Formula; Space group; System; Functional; Result; measured
As4Ga6NP; Pmm2; -; DFT-PBEsol; "density ρ 5.272 g cm⁻³; mean nearest-neighbor separation 2.255 angstrom; a 3.847 angstrom; length of lattice vector b 11.61 angstrom; c-axis lattice parameter 5.383 angstrom"; -
Cl2CsNa; R-3m; -; DFT-PBE; "density ρ 2.902 g cm⁻³; mean nearest-neighbor separation 3.093 angstrom; a 4.446 angstrom; c-axis lattice parameter 22.74 angstrom; mean distance between the cesium site and the 6 closest atoms 3.429 angstrom"; -
PdReSe2Te2; Pm; -; r²SCAN+rVV10; "density ρ 8.573 g cm⁻³; mean nearest-neighbor separation 2.552 angstrom; a 5.679 angstrom; length of lattice vector b 3.501 angstrom; c-axis lattice parameter 6.905 angstrom; conventional unit cell angle β 95.35 degrees"; -
AgCsP2S6; Imm2; -; DFT-PBEsol; "density ρ 2.870 g cm⁻³; mean nearest-neighbor separation 2.236 angstrom; a 7.368 angstrom; length of lattice vector b 9.113 angstrom; c-axis lattice parameter 8.530 angstrom; mean distance between the silver site and the 4 closest atoms 2.641 angstrom"; -
hafnium disilicide (HfSi2); Immm; -; DFT-PBEsol; "density ρ 8.285 g cm⁻³; mean nearest-neighbor separation 2.676 angstrom; a 3.104 angstrom; length of lattice vector b 3.400 angstrom; c-axis lattice parameter 8.913 angstrom; mean distance between the hafnium site and the 12 closest atoms 2.865 angstrom"; HfSi2 (C49, Cmcm): density 7.97 g/cm³
BiSbSe3; Cm; -; PBE+D3(BJ); "density ρ 7.045 g cm⁻³; mean nearest-neighbor separation 2.721 angstrom; a 14.61 angstrom; length of lattice vector b 4.002 angstrom; c-axis lattice parameter 9.174 angstrom; conventional unit cell angle β 93.84 degrees"; -
GaGe11; Cm; -; DFT-PBEsol; "density ρ 6.564 g cm⁻³; mean nearest-neighbor separation 2.662 angstrom; a 15.97 angstrom; length of lattice vector b 5.056 angstrom; c-axis lattice parameter 5.527 angstrom; conventional unit cell angle β 100.0 degrees"; -
Ga3In2Sb6Tl; Pmm2; -; DFT-PBEsol; "density ρ 5.969 g cm⁻³; mean nearest-neighbor separation 2.711 angstrom; a 4.475 angstrom; length of lattice vector b 13.44 angstrom; c-axis lattice parameter 6.353 angstrom; mean distance between the thallium site and the 4 closest atoms 2.840 angstrom"; -
CsCl-type AuMg; -; [001] axis strained uniaxially by +1.2%; DFT-PBE; "density ρ 10.18 g cm⁻³; mean nearest-neighbor separation 2.863 angstrom; d_min(Au–first shell) 2.863 angstrom; maximum first-shell bond length around gold 2.863 angstrom; strain averaged over the two transverse directions -0.498 %"; -
ZrIrSi; Pnma; -; DFT-PBEsol; "density ρ 10.91 g cm⁻³; mean nearest-neighbor separation 2.555 angstrom; a 6.524 angstrom; length of lattice vector b 3.944 angstrom; c-axis lattice parameter 7.370 angstrom; mean distance between the zirconium site and the 15 closest atoms 3.026 angstrom"; a = 6.557, b = 3.942, c = 7.413 Å (orthorhombic Co2Si-type, Pnma setting, powder X-ray diffraction, on the paper's own axes)
Pb2Cd3S4Se; Imm2; -; DFT-PBEsol; "density ρ 5.484 g cm⁻³; mean nearest-neighbor separation 2.632 angstrom; a 4.241 angstrom; length of lattice vector b 4.295 angstrom; c-axis lattice parameter 31.88 angstrom; mean distance between the cadmium site and the 4 closest atoms 2.559 angstrom"; -
Se6TiZr2; P-3m1; -; DFT-PBE; "density ρ 5.998 g cm⁻³; mean nearest-neighbor separation 2.656 angstrom; a 4.960 angstrom; c-axis lattice parameter 9.149 angstrom; average distance from the Se site to the atoms in its nearest-neighbour shell 3.068 angstrom"; -
Ni3RuSi4; R3; -; DFT-PBE; "density ρ 6.782 g cm⁻³; mean nearest-neighbor separation 2.385 angstrom; a 6.432 angstrom; c-axis lattice parameter 7.985 angstrom; mean distance between the ruthenium site and the 7 closest atoms 2.470 angstrom"; -
alpha-quartz germanium oxide; P3121; -; DFT-PBEsol; "density ρ 4.256 g cm⁻³; a 4.986 angstrom; c-axis lattice parameter 5.688 angstrom"; density 4.23 g/cm³ (trigonal, C8 type), a = 4.99, c = 5.65 Å (α, quartz type (C8))
CGeN8Si4; R3m; -; DFT (LDA); "density ρ 4.407 g cm⁻³; mean nearest-neighbor separation 1.678 angstrom; a 5.490 angstrom; c-axis lattice parameter 13.38 angstrom; mean distance between the carbon site and the 6 closest atoms 1.913 angstrom"; -
YAl2N3; P3m1; -; DFT-PBEsol; "density ρ 4.020 g cm⁻³; mean nearest-neighbor separation 1.948 angstrom; a 3.266 angstrom; c-axis lattice parameter 8.266 angstrom; mean distance between the yttrium site and the 4 closest atoms 2.178 angstrom"; -
C3Ge3Si5Zr; Pm; at a pressure of 16 GPa; DFT-PBEsol; "density ρ 5.063 g cm⁻³; mean nearest-neighbor separation 2.009 angstrom; d_min(Ge–first shell) 2.380 angstrom; maximum first-shell bond length around germanium 2.958 angstrom; ΔV/V0 -13.42 %"; -
Cu6GaSi; Pmm2; -; DFT-PBEsol; "density ρ 8.433 g cm⁻³; mean nearest-neighbor separation 2.525 angstrom; a 4.123 angstrom; length of lattice vector b 5.132 angstrom; c-axis lattice parameter 4.459 angstrom; mean distance between the silicon site and the 12 closest atoms 2.542 angstrom"; -
SiGe3; P63mc; -; DFT-PBEsol; "density ρ 4.652 g cm⁻³; mean nearest-neighbor separation 2.407 angstrom; a 3.954 angstrom; c-axis lattice parameter 12.97 angstrom; mean distance between the silicon site and the 4 closest atoms 2.407 angstrom"; -
As2FeLaO6; R3m; -; DFT-PBEsol; "density ρ 4.394 g cm⁻³; mean nearest-neighbor separation 1.878 angstrom; a 5.826 angstrom; c-axis lattice parameter 17.00 angstrom; mean distance between the arsenic site and the 3 closest atoms 1.820 angstrom"; -
Al4Cu2IrNi; Pmm2; -; DFT-PBEsol; "density ρ 7.885 g cm⁻³; mean nearest-neighbor separation 2.519 angstrom; a 2.937 angstrom; length of lattice vector b 4.167 angstrom; c-axis lattice parameter 8.362 angstrom; mean distance between the copper site and the 14 closest atoms 2.723 angstrom"; -
MgN2; I4/mmm; -; DFT-PBE; "density ρ 2.857 g cm⁻³; mean nearest-neighbor separation 1.550 angstrom; a 3.346 angstrom; c-axis lattice parameter 5.432 angstrom; mean distance between the magnesium site and the 10 closest atoms 2.376 angstrom"; -
calcite-type gallium borate; -; -; DFT (r2SCAN); "density ρ 4.955 g cm⁻³; mean nearest-neighbor separation 1.502 angstrom; a 4.582 angstrom; c-axis lattice parameter 14.21 angstrom; mean distance between the gallium site and the 6 closest atoms 1.996 angstrom"; a = 4.566, c = 14.176 Å (single crystal, 100 K, single-crystal X-ray diffraction)
Mo3N2Ta; C2/m; -; DFT (LDA); "density ρ 11.56 g cm⁻³; mean nearest-neighbor separation 2.084 angstrom; a 9.034 angstrom; length of lattice vector b 4.222 angstrom; c-axis lattice parameter 8.486 angstrom; conventional unit cell angle β 118.1 degrees"; -